crystal	space group	system	method	remark	result	observed
Ir$_{3}$Nb	Pm-3m	-	DFT-PBE	-	density of states within about 0.2 eV of the Fermi level 0.401 states/eV per atom; mean Fermi velocity 5.961 10⁵ m/s	-
CuRh$_{3}$	P-6m2	-	DFT-PBEsol	-	elastic Debye temperature 422.6 K	-
AlTa	P-3m1	-	DFT (LDA)	-	density of states within about 0.2 eV of the Fermi level 0.602 states/eV per atom; mean Fermi velocity 4.234 10⁵ m/s	-
B2 AlRu	-	-	DFT-PBEsol	-	volume 13.2 Å³/atom	volume 13.39 Å³/atom (diffraction)
A15 AlMo$_{3}$	Pm-3n	cell parameters taken from Mo$_{3}$Ga	DFT-PBE	-	density of states within about 0.2 eV of the Fermi level 0.420 states/eV per atom	-
TiTaC$_{2}$	P-6m2	-	DFT-r2SCAN	-	calculated band gap 0.00 eV	-
carobbiite (KF)	-	-	DFT-HSE06	-	calculated band gap 8.36 eV	band gap 10.9 eV
WNbSi$_{4}$	P4/mmm	cell parameters taken from VWSi$_{4}$	DFT-r2SCAN	doubtful	Drude plasma energy (along c) 2.581 eV	-
AgNi$_{3}$Mg$_{4}$Sb$_{4}$	P-43m	-	DFT (LDA)	-	volume 18.4 Å³/atom	-
NbVC	P3m1	-	DFT-PBEsol	without LO-TO splitting	top optical phonon 654 cm-1	-
SnCN$_{2}$	R-3m	-	DFT-PBEsol	-	mean electron mass 0.44 m_e	-
zinc-blende AlP	-	under an applied pressure of 1.5 GPa	DFT-PBEsol	-	calculated smallest direct gap 3.265 eV	AlP (zincblende, F-43m) at ambient pressure: smallest direct gap 3.62 eV (300 K, excitonic gap, photoluminescence)
Al$_{2}$AsSb	P-4m2	under an applied pressure of 3 GPa	GW (G0W0@PBEsol)	-	calculated smallest direct gap 1.250 eV	-
AlWHfC	P-6m2	-	DFT-PBE	-	density of states within about 0.2 eV of the Fermi level 0.543 states/eV per atom	-
SnZnPt$_{6}$	Fm-3m	-	DFT-PBEsol	-	bulk modulus 238 GPa	-
Al$_{3}$GaN$_{4}$	I-42m	-	DFT-r2SCAN	doubtful	hole mass (harmonic mean over directions) 0.630 m_e	-
c-BAs	-	(001) in-plane biaxial strain of +3%	GFN1-xTB (tight binding)	-	hole mass (harmonic mean over directions) 0.191 m_e; energy relative to the unstrained cell 22.10 meV/atom; mean in-plane stress, positive in tension 8.615 GPa	-
Ti$_{2}$CSn MAX phase	-	under uniaxial strain of +2% in the [0001] direction, other dimensions fixed	DFT-PBEsol	-	calculated band gap 0.00 eV	-
MoWCSi	P3m1	-	DFT-PBEsol	-	density of states within about 0.2 eV of the Fermi level 0.344 states/eV per atom; mean Fermi velocity 4.411 10⁵ m/s; shear modulus (Hill average) 172.9 GPa; Young's modulus (Hill average) 432.0 GPa; elastic constant C11 450.2 GPa; elastic constant C12 178.0 GPa	-
RhNaK$_{2}$F$_{6}$	Fm-3m	-	LDA (VWN)	-	mean electron mass 1.78 m_e	-
RhLaGe$_{3}$	I4mm	-	DFT-r2SCAN	-	volume 19.9 Å³/atom	-
AuBaP	P6$_{3}$/mmc	-	DFT-PBEsol	without LO-TO splitting	top optical phonon 214 cm-1	-
rock-salt MgSe	Fm-3m	+3% uniaxial strain along [110], other dimensions held	HSE06@PBE	-	calculated smallest direct gap 3.208 eV	unstrained MgSe (zinc blende, F-43m): band gap 4.05 eV (300 K)
AlGaN$_{2}$	P4/mmm	+0.75% uniaxial strain parallel to [110]	revPBE+D3(BJ)	-	energy relative to the unstrained cell 0.500 meV/atom; uniaxial stress, positive in tension 2.385 GPa	-